Simulation summary

We ran PBEsol on Zr3C (space group P6322) and found that its enthalpy of formation is -0.43 eV/atom.
When AlBN2 (space group Amm2) is calculated with PET-OMAD-S (machine-learned potential) (remark: doubtful: it includes the strain energy of another functional's geometry), the enthalpy of formation is -0.83 eV/atom.
We ran PBE on RhIr3O8 (space group P2/m) and found that its enthalpy of formation is -0.81 eV/atom.
When CaSrHf2O6 (space group Amm2) is calculated with PBE, the enthalpy of formation is -3.25 eV/atom.
When Ba4ScNbSe8 (space group C2/m) is calculated with PET-MAD-S 1.6 (machine-learned potential), the enthalpy of formation is -1.94 eV/atom.
When Mg3ZnTe4 (space group Pm-3m) is calculated with PET-OMat-S (machine-learned potential), the enthalpy of formation is -0.64 eV/atom.
We ran PBE on GaVO4 (space group Cmmm) and found that its enthalpy of formation is -1.98 eV/atom.
We ran LDA on Pt4Se7Te (space group Cm) (remark: doubtful: it includes the strain energy of another functional's geometry) and found that its enthalpy of formation is -0.41 eV/atom.
When Sn2BiTaO6 (space group R-3) is calculated with PBEsol, the enthalpy of formation is -1.80 eV/atom.
When RbBiTe2 (space group P63/mmc) is calculated with r²SCAN, the enthalpy of formation is -0.73 eV/atom.
When AlSbP2Cl2 (space group P2/m) is calculated with PBEsol, the enthalpy of formation is -0.33 eV/atom.
When Ca2CuBiO4 (space group P4/mmm) is calculated with MACE-MPA-0 (machine-learned potential), the enthalpy of formation is -1.71 eV/atom.
We ran PBE+U on Gd3CuSnS7 (space group P63) and found that its enthalpy of formation is -1.70 eV/atom.
We ran PBE on CaLi9Co2 (space group P6/mmm) and found that its enthalpy of formation is 0.27 eV/atom.
We ran PBE on Lu2ScAlO6 (space group P-6m2) and found that its enthalpy of formation is -3.36 eV/atom.
When safflorite (CoAs2) (space group Pnnm) is calculated with LDA, the enthalpy of formation is -0.34 eV/atom. Experimentally, CoAs2 (Pnnm) has a formation enthalpy of -22 kcal/mol, or -0.318 eV/atom (marcasite, 298 K).
When InNa7O4 (space group P2/m) is calculated with PBE, the enthalpy of formation is -0.93 eV/atom.
We ran LDA on Nb2WMo2 (space group R-3m) (remark: doubtful: it includes the strain energy of another functional's geometry) and found that its enthalpy of formation is -0.07 eV/atom.
When ZrSi (space group Cmmm) is calculated with MACE-MPA-0 (machine-learned potential), the enthalpy of formation is -0.57 eV/atom. In the lab, ZrSi (orthorhombic) shows a formation enthalpy of -35.4 kcal/mol, or -0.768 eV/atom.
We ran SevenNet-l3i5 (machine-learned potential) on Tl3AsO3 (space group R3m) and found that its enthalpy of formation is -0.88 eV/atom.
We ran PBEsol on TaMoC2 (space group Pmm2) and found that its enthalpy of formation is -0.22 eV/atom.
We ran LDA on Hg6PAs3 (space group R-3m) (remark: doubtful: it includes the strain energy of another functional's geometry) and found that its enthalpy of formation is 0.34 eV/atom.
We ran r²SCAN on Th2Ge (space group I4/mcm) and found that its enthalpy of formation is -0.65 eV/atom.
When HfTaC2 (space group P4/mmm) is calculated with PBEsol, the enthalpy of formation is -0.87 eV/atom.
We ran SCAN on PbGe (space group P-3m1) and found that its enthalpy of formation is 0.20 eV/atom.
We ran PBEsol on CdMg7S6Te2 (space group P3m1) and found that its enthalpy of formation is -1.13 eV/atom.
We ran PBE on V3Fe12Al (space group P-6m2) and found that its enthalpy of formation is -0.04 eV/atom.
When willemite-II Si3N4 is calculated with PBEsol+D3, the enthalpy of formation is -1.36 eV/atom. Measurements on Si3N4 (phase not stated) find a formation enthalpy of -787.8 kJ/mol, or -1.166 eV/atom (298.15 K).
We ran PBEsol on Cu2NiSn (space group Pm) and found that its enthalpy of formation is -0.09 eV/atom. As measured, Cu2NiSn (alloy, Fm-3m) has a formation enthalpy of -56.39 kJ/mol (298 K, tin solution drop calorimetry).
We ran MACE-MPA-0 (machine-learned potential) on CuInI4 (space group R-3m) and found that its enthalpy of formation is -0.25 eV/atom.
When WMoSe3Te (space group P3m1) is calculated with PBE (remark: doubtful: it includes the strain energy of another functional's geometry), the enthalpy of formation is -0.44 eV/atom.
We ran WC on WRu3O8 (space group Cmmm) (remark: doubtful: it includes the strain energy of another functional's geometry) and found that its enthalpy of formation is -1.38 eV/atom.